Simulation summary

compound, symmetry, case, method, theoretical bandgap [eV], experiment
Y6FeBi2, P-62m, on the lattice of Y6FeSb2, DFT (LDA), 0.00, -
hafnium monosilicide (HfSi), F-43m, -, DFT (LDA), 0.00, -
GaAl3N2P2, P3m1, -1.5% biaxial strain in the (11-20) plane, HSE12, 0.29, -
magnesium metasilicate orthopyroxene, -, +4.5% [010]/[001] shear strain, rVV10, 4.70, "unstrained MgSiO3 (enstatite, Pbca): band gap = 8.8 eV (300 K, normal-incidence specular reflectance)"
Ag2InSbSe4, C2, -, DFT-HSE06, 1.33, -
blue gold (AuIn2), -, "+3% biaxial strain in (110), no Poisson relaxation", HISS+SOC, 0.00, "unstrained AuIn2 (Fm-3m): band gap = 0 eV (a metal, no gap)"
Pt4CuAl3, Pmmm, 1.5 GPa, HSE12s, 0.00, -
PtLi7, Fm-3m, +1% biaxial strain in the (001) plane, DFT-HSE06, 0.00, -
Sr2WTiO6, C2/m, [100] axis strained uniaxially by -2.4%, DFT-HSE06, 0.00, -
CO2, R-3c, -, HSE06+D3, 8.38, -
1T-palladium diselenide, P-3m1, C2/m starting geometry, BLYP, 0.00, "PdSe2 (layered pentagonal, Pbca): band gap = 0.5 eV (optical transmission and reflection)"
C56H62Si2, P-1, -, DD-r²SCANH, 2.65, -
OsBi6O12, R-3, at 4 GPa, DFT-PBEsol, 0.00, -
TiCoP, F-43m, -, DFT-HSE06, 2.06, -
HfTiZr2O2, Pm, Pm order with 46% unlike pairs, DFT-r2SCAN, 0.00, -
CuGe2, C2/m, -, DFT-r2SCAN, 0.00, -